{"compound": "triclinic C18H10Cl2O2S2", "space_group": "P-1, No. 2", "system": "+1.5% strain along [100], no Poisson relaxation", "measured": "unstrained C18H10Cl2O2S2 (P-1): optical gap 2.08 eV (295 K, optical spectroscopy)", "method": "LDA", "theoretical energy gap [eV]": 1.27}
{"compound": "Ba2Pt3CuSn4", "space_group": "P-4m2", "system": "+1.5% uniaxial strain along [001]", "method": "HSE06", "average DOS within approximately ±0.2 eV of the Fermi level [states/eV per atom]": 0.419, "energy relative to the unstrained structure [meV atom⁻¹]": 1.138, "axial stress under uniaxial loading (tensile positive) [GPa]": 1.142}
{"compound": "cubic CsNiF3", "space_group": "Pm-3m, No. 221", "method": "HSE06", "remark": "not the ground state", "mass density [g/cc]": 5.533, "average nearest-neighbor distance ⟨d_NN⟩ [Å]": 2.279, "cell parameter a [Å]": 4.210, "average Ni-site bond length (4 nearest neighbors) [Å]": 2.105}
{"compound": "Pb2Te3", "space_group": "C2/c", "method": "PBEsol", "cell parameter a [Å]": 10.90, "b-axis lattice constant [Å]": 6.683, "lattice constant c [Å]": 9.574, "mass density [g/cc]": 8.017, "average nearest-neighbor distance ⟨d_NN⟩ [Å]": 3.030, "lattice angle β of the conventional cell [degrees]": 108.7}
{"compound": "Li2HgGeS3Se", "space_group": "Cc", "method": "HSE06", "mass density [g/cc]": 4.274, "average nearest-neighbor distance ⟨d_NN⟩ [Å]": 2.324, "cell parameter a [Å]": 10.91, "b-axis lattice constant [Å]": 8.103, "lattice constant c [Å]": 8.122, "lattice angle β of the conventional cell [degrees]": 90.59}
{"compound": "orthorhombic Ge5STe4", "space_group": "Imm2, No. 44", "method": "B3LYP", "theoretical E_g^dir [eV]": 1.108}
{"compound": "triclinic CsRb3Cd4O2S4", "space_group": "P1, No. 1", "system": "in the unit cell of CsRb3Cd4O2Se4", "method": "PBEsol", "hole conductivity effective mass (directional harmonic mean) [m_0]": 0.798}
{"compound": "triclinic C4H6N4O3S2", "space_group": "P-1, No. 2", "system": "at p = 3 GPa", "method": "N12", "remark": "doubtful", "hole conductivity effective mass (directional harmonic mean) [m_0]": 4.982}